Simulation summary

formula, space group, system, functional, remark, result, lab value
NbSnSe2Te2, -, sheet, rev-vdW-DF2, doubtful, vacuum work function 5.16 eV, -
trigonal Hf2O6Sn, "P-3m1, #164", under 7.5 GPa pressure, PET-MAD-S 1.6+D3(BJ) (machine-learned potential), without LO-TO splitting, top zone-centre optical mode 621 cm^-1, -
tetragonal VF2 (vanadium difluoride), "P4_2/mnm, #136", "(001) biaxial strain, ε = -0.5%", MACE-MPA-0 (machine-learned potential), -, min. optical phonon freq. at Γ (imag. as negative) 61.67 cm^-1, -
HgZn3Se4, P3m1, -, DFT (PBE), -, V/N 25.0 A^3/atom, -
cubic EuLi2, "Fd-3m, #227", -, PET-OMat-S (machine-learned potential), -, V/N 28.4 A^3/atom, -
hexagonal lanthanum(III) oxide, "P-3m1, #164", "(0001) biaxial strain, ε = +1.5%", DFT (PBEsol), -, electron effective mass m* 1.21 m0, -
MgZnO2, P3m1, +3% biaxial strain in the (0001) plane, PET-MAD-S 1.6 (machine-learned potential), -, E_strain 10.83 meV atom⁻¹; average of the two in-plane principal stresses (tension taken as positive) 4.013 GPa, -
hcp aluminium, "P6_3/mmc, #194", -, r²SCAN+rVV10, -, B_0 90 GPa, "Al (Fm-3m): bulk modulus = 75.9 GPa (single crystal, from literature single-crystal elastic constants)"
tetragonal CaCl2H2Na2, "P4/mmm, #123", -, PBE+D3(BJ), -, "min. optical phonon freq. at Γ (imag. as negative) -343.9 cm^-1; ε_∞ (isotropic average) 2.548; n_avg (long-wavelength limit, mean over directions) 1.596; n_e − n_o -0.063", -
CaH4O4Zn, -, "nanosheet, in-plane strain: -0.5%, biaxial", DFT (PBE), -, E_strain 0.398 meV atom⁻¹; mean in-plane 2D stress (positive = tensile) -0.349 N/m, -
cubic BaSnO3, Pm-3m, -1% uniaxial strain along [111], DFT (PBEsol), -, V/N 14.0 A^3/atom, unstrained BaSnO3 (Pm-3m): volume = 13.87 Å³/atom (diffraction)
face-centered cubic metallic rhodium, -, -, AM05, -, N(E) within ~0.2 eV of E_F 1.277 states/eV per atom; Fermi-surface average of v_F 6.212 10⁵ m/s, -